Simulation summary

At the PBE level, Mg at the In position (MgIn) in pyrochlore indium germanate (1 out of 8) shows a maximum atom-resolved spin moment of 0.048 μB.
According to HSE06, a 2D sheet of rhombohedral chromium tribromide (1L nanosheet) has a maximum atom-resolved spin moment of 2.957 μB.
According to PBEsol, a neutral Y antisite on the Tl site (YTl) in antiperovskite Y3TlC [Pm-3m] (40-atom host supercell) (remark: doubtful) has a maximum atom-resolved spin moment of 0.761 μB.
At the r2SCAN level, the (11-20) surface of rhombohedral CuCrS2 (copper chromium disulfide) [R3m] (film 5.2 angstroms in thickness) shows a maximum atom-resolved spin moment of 3.023 μB.
According to PBEsol, Sr2CuTeO6 [I4/m] has a maximum atom-resolved spin moment of 0.590 μB. As measured, it has an ordered moment of 0.69 μB (for Cu, at 1.5 K, by neutron diffraction).
At the LDA level, monoclinic MnPS3 (manganese phosphorus trisulfide) [C2/m] shows a maximum atom-resolved spin moment of 3.994 μB. Experimentally, it has an ordered moment of 4.43 μB (monoclinic layered, antiferromagnetic, for Mn, neutron powder diffraction).
According to PBE, Al at the Pb position (AlPb) in tetragonal PbSi2N4 [I-42d] (1 out of 4) has a maximum atom-resolved spin moment of 0.061 μB.
According to HSE06, a neutral vacancy on the Sn sublattice (VSn) in trigonal SnSi3 [P3m1] (36-atom host supercell) has a maximum atom-resolved spin moment of 0.000 μB.